Within optB88-vdW, Li2AuSn intermetallic (F-43m) (at 6 GPa) is found to have an electronic density of states near the Fermi level (within about 0.2 eV) of 0.242 states/eV per atom and a ⟨v_F⟩ of 10.86 10⁵ m/s.
Si3C2Ge (P3m1) was studied in PBE, where its formation enthalpy equals 0.10 eV/atom.
Within PET-OMat-S (machine-learned potential), ZnSnO3 (C2/m) (-1% uniaxial strain along [010]) is found to have an E(ε) − E(0) of 0.881 meV atom⁻¹ and a uniaxial stress (+ tensile, − compressive) of -2.200 GPa.
An isolated sheet of BiSbTe3 was studied in PBEsol (remark: doubtful), where its hole conductivity effective mass (directional harmonic mean) equals 0.479 m_e.
As measured, MoCaO3 (Pnma) has a volume of 11.84 Å³/atom (diffraction). cubic perovskite MoCaO3 was studied in PBE, where its atomic volume equals 12.4 Å^3/atom.
Within PBEsol, Au3InBi intermetallic (P2/m) (-3% biaxial strain in the (001) plane) is found to have a half-trace of the in-plane stress tensor (compression negative) of -1.310 GPa.
Mo5Ti3CN7 (Cm) was studied in PBE, where its electronic density of states near the Fermi level (within about 0.4 eV) equals 0.402 states/eV per atom.
Within PBE, InSn intermetallic (R-3m) is found to have an atomic volume of 28.4 Å^3/atom.
Mg3Zn5O8 (magnesium zinc oxide) (Pm) was studied in MACE-MPA-0 (machine-learned potential), where its atomic volume equals 12.9 Å^3/atom.
Sr2TiSnO6 (I4/m) (on the lattice of Sr2ZrSnO6) was studied in PBE, where its average nearest-neighbor distance equals 2.170 Å and its Ti-site bond length averaged over the 6 nearest neighbours equals 2.022 Å.
CoPdSi2 (cobalt palladium silicide) (P2_1) (+2% biaxial strain in the (100) plane) was studied in PBEsol, where its largest Si–ligand distance in the first coordination shell equals 3.045 Å and its relative change in the (100) interplanar spacing equals -2.209 %.
Within r2SCAN, ScCdGe (scandium cadmium germanide) (P6_3mc) is found to have a ρ_calc of 6.447 g cm⁻³, an average nearest-neighbor distance of 2.810 Å, a unit-cell parameter a of 4.614 Å, a unit-cell parameter c of 6.426 Å and a Cd-site bond length averaged over the 7 nearest neighbours of 2.917 Å.
Pt4SiGe3 (I4mm) was studied in LDA (remark: doubtful: it includes the strain energy of another functional's geometry), where its formation enthalpy equals -0.44 eV/atom.
PbGePBr (Pmn2_1) (+2% biaxial strain in the (010) plane) was studied in rev-vdW-DF2, where its E(ε) − E(0) equals 4.713 meV atom⁻¹ and its half-trace of the in-plane stress tensor (compression negative) equals 1.411 GPa.
SnHf5N8 (tin hafnium nitride) (R-3m) was studied in MACE-MPA-0 (machine-learned potential), where its G_Hill equals 72.27 GPa, its Young's modulus (Voigt–Reuss–Hill average) equals 190.7 GPa, its C11 equals 295.9 GPa, its C12 equals 135.9 GPa, its C13 equals 113.4 GPa and its C33 equals 268.1 GPa.
ScCu2 intermetallic (I4/mmm) (at 10 GPa) was studied in RPBE, where its atomic volume equals 14.4 Å^3/atom.
Within PBEsol, ScMn2Sb2 (scandium manganese antimonide) (P-3m1) (-1.2% biaxial strain in the (0001) plane) is found to have an electronic density of states near the Fermi level (within about 0.2 eV) of 0.821 states/eV per atom, a largest on-site spin moment of 3.230 μ_B, an E(ε) − E(0) of 2.244 meV atom⁻¹ and a half-trace of the in-plane stress tensor (compression negative) of -1.141 GPa.
PdRuSi2 (palladium ruthenium silicide) (Pmc2_1) was studied in SevenNet-l3i5 (machine-learned potential), where its G_Hill equals 55.28 GPa, its Young's modulus (Voigt–Reuss–Hill average) equals 150.2 GPa, its Voigt-Reuss-Hill Poisson ratio ν_VRH equals 0.358, its longitudinal sound velocity v_l (polycrystalline) equals 5.741 km/s, its transverse elastic wave velocity in the polycrystal equals 2.699 km/s and its θ_D^el equals 371.6 K.
Within PBE, Mn2Fe2PtNi5 intermetallic (P4mm) (-0.5% uniaxial strain along [001]) is found to have an electronic density of states near the Fermi level (within about 0.2 eV) of 1.017 states/eV per atom, a degree of spin polarisation around E_F of -42.59 %, a largest on-site spin moment of 3.344 μ_B, an E(ε) − E(0) of 0.056 meV atom⁻¹ and a uniaxial stress (+ tensile, − compressive) of -0.436 GPa.
Ga4AsN3 (P-43m) was studied in GFN1-xTB (tight binding), where its G_Hill equals 41.98 GPa, its Young's modulus (Voigt–Reuss–Hill average) equals 107.9 GPa, its C11 equals 123.8 GPa, its C12 equals 63.71 GPa and its C44 equals 52.50 GPa.
Sc2YN3 (scandium yttrium nitride) (C2/m) was studied in PET-OMAD-S (machine-learned potential), where its softest optical mode frequency at q = 0 (negative if unstable) equals 145.0 1/cm.
Within PBEsol, NdTaO4 (P2/c) (-2% biaxial strain in the (010) plane) is found to have a magnetic moment per atom of 0.50 Bohr magnetons per atom.
Within PET-OMat-S (machine-learned potential), CdPb2S2Se (P3m1) is found to have an atomic volume of 25.9 Å^3/atom.
When unstrained CsCl (CsCl type, Pm-3m) is measured, the band gap is 8.3 eV (mostly low-temperature values). Within revPBE+D3, rock-salt CsCl (-2% uniaxial strain along [110]) is found to have a calculated minimum direct band gap of 5.020 eV.
As measured, SbNbO4 (Pna21) has a volume of 13.47 Å³/atom (diffraction). Within SevenNet-0 (machine-learned potential), SbNbO4 (I-4m2) is found to have an atomic volume of 15.5 Å^3/atom.
Au (I4/mmm) was studied in PBEsol, where its C44 equals 42.93 GPa.
Measurements on CuBr (F-43m) find a C11 of 43.5 GPa, a C12 of 34.9 GPa and a C44 of 14.7 GPa. γ-CuBr was studied in PBEsol (remark: doubtful), where its G_Hill equals 12.17 GPa, its Young's modulus (Voigt–Reuss–Hill average) equals 34.21 GPa, its C11 equals 69.11 GPa, its C12 equals 55.89 GPa, its C44 equals 18.29 GPa and its Voigt-Reuss-Hill Poisson ratio ν_VRH equals 0.405.
fluorite CdF2 (Fm-3m) was studied in rSCAN, where its hole conductivity effective mass (directional harmonic mean) equals 2.714 m_e.
NbMoN2 (niobium molybdenum nitride) (P-3m1) (+3% biaxial strain in the (0001) plane) was studied in revPBE, where its electronic density of states near the Fermi level (within about 0.2 eV) equals 0.491 states/eV per atom.
Within LDA, In4N3As (Amm2) (-1% biaxial strain in the (010) plane) is found to have an electronic density of states near the Fermi level (within about 0.2 eV) of 0.116 states/eV per atom, an E(ε) − E(0) of 1.855 meV atom⁻¹ and a half-trace of the in-plane stress tensor (compression negative) of -1.665 GPa.
Within PBE, Al3InN4 (aluminum indium nitride) (P6_3mc) is found to have a calculated minimum direct band gap of 2.647 eV.
Within r2SCAN, TlLiOS (P4/nmm) (remark: doubtful: it includes the strain energy of another functional's geometry) is found to have a formation enthalpy of -0.71 eV/atom.